First-principles data

YPd5Te in P4/mmm was studied in vdW-DF3-opt2, where its volume equals 18.4 Å³ per atom.
BaAu2P4 in I4/mmm was studied in PET-OMat-S (machine-learned potential), where its shear modulus (Hill average) equals 24.30 GPa, its Young's modulus (Hill average) equals 65.49 GPa and its Poisson's ratio (Hill average) equals 0.348.
AgGaSe2O8 in C2/m was studied in HSE06 hybrid DFT, where its computed smallest direct gap equals 3.341 eV.
Within r2SCAN meta-GGA, B4P3Sb in P3m1 (remark: without LO-TO splitting) is found to have a highest zone-center phonon of 800 cm⁻¹.
Hf<sub>2</sub>CrN in Immm, No. 71 (on the lattice of Hf2TiN) was studied in DFT (PBEsol), where its magnetic moment equals 0.45 μB per atom.
Cd<sub>4</sub>SSe<sub>2</sub>Te in R3m, No. 160 was studied in r2SCAN meta-GGA, where its density equals 5.409 g/cm³, its mean distance to the nearest neighbour equals 2.637 Å, its lattice constant a equals 4.365 Å, its lattice constant c equals 42.82 Å and its mean distance from the Cd site to its 4 nearest neighbours equals 2.677 Å.
MnFeCoSn in Pmmm, No. 47 was studied in WC, where its magnetic moment equals 1.45 μB per atom. In the lab, MnFeCoSn (F-43m) shows a saturation moment per atom of 1.025 μB (5 K, SQUID-VSM magnetometry).
Y<sub>3</sub>CuZrS<sub>7</sub> in P6<sub>3</sub>mc, No. 186 was studied in r2SCAN meta-GGA, where its volume equals 21.6 Å³ per atom.
Within DFT-LDA, BiSeBr in P2<sub>1</sub>/m, No. 11 is found to have a formation energy of -0.67 eV per atom.
Y<sub>2</sub>Zr<sub>2</sub>PbSb in Imma, No. 74 was studied in HSE12s (remark: doubtful), where its energy of mixing from YZrPb and YZrSb in the P4/nmm structure equals -4.591 meV/atom.
CdPtAl<sub>5</sub> in P4/mmm, No. 123 was studied in HISS, where its computed band gap equals 0.00 eV.
CsRb<sub>2</sub>InBr<sub>4</sub> in P2/m, No. 10 was studied in r2SCAN meta-GGA, where its formation energy equals -1.76 eV per atom.
LiCdPS4 in I-4 was studied in BEEF-vdW, where its formation energy equals -0.70 eV per atom.
Within EAM (force field), Zr<sub>6</sub>PtPd in Pm-3, No. 200 is found to have a longitudinal speed of sound in a polycrystal of 4.077 km/s, a transverse speed of sound in a polycrystal of 1.490 km/s and an elastic Debye temperature of 180.6 K.
Within r2SCAN+rVV10, CaZnGe in Cmcm, No. 63 is found to have a computed band gap of 0.00 eV.
Be2CdZnSe4 in R3m was studied in r2SCAN+D4 (remark: doubtful: it includes the strain energy of another functional's geometry), where its formation energy equals -0.79 eV per atom.
ordered ScTe<sub>0.5</sub>S<sub>0.5</sub> in R-3m, No. 166 (on the lattice of Y2TeS) was studied in r2SCAN+rVV10+SOC, where its computed band gap equals 0.00 eV.
Within r2SCAN meta-GGA, Sr<sub>2</sub>As<sub>2</sub>O<sub>2</sub>TeSe<sub>2</sub> in C2/m, No. 12 is found to have a volume of 23.9 Å³ per atom.
Within r2SCAN+rVV10, V<sub>3</sub>Fe in Pm-3n, No. 223 (-2.25% biaxial strain in the (001) plane) is found to have a volume of 11.8 Å³ per atom.
Within DFT (PBEsol), Mg<sub>2</sub>WO<sub>5</sub> in Cmcm, No. 63 (remark: without LO-TO splitting) is found to have a highest zone-center phonon of 869 cm⁻¹.
AgAu<sub>3</sub>TeSe in Cm, No. 8 was studied in M06-SX, where its computed band gap equals 0.52 eV.
infinite-layer CaCuO<sub>2</sub> (-0.8% biaxial strain in the (110) plane) was studied in r2SCAN meta-GGA, where its phonon-limited resistivity at 300 K equals 6.1 μΩ cm.
Within DFT-LDA, Mo<sub>2</sub>TiS<sub>3</sub>Se<sub>3</sub> in P3m1, No. 156 is found to have a density of states within about 0.2 eV of the Fermi level of 0.444 states/eV per atom.
Within G0W0+BSE, LiFeSn<sub>2</sub>O<sub>6</sub> in R3, No. 146 (remark: not the ground state) is found to have a binding energy of the lowest direct exciton of 1.124 eV, an energy of the lowest bright exciton of 3.655 eV and a refractive index at 589 nm with excitons of 2.097.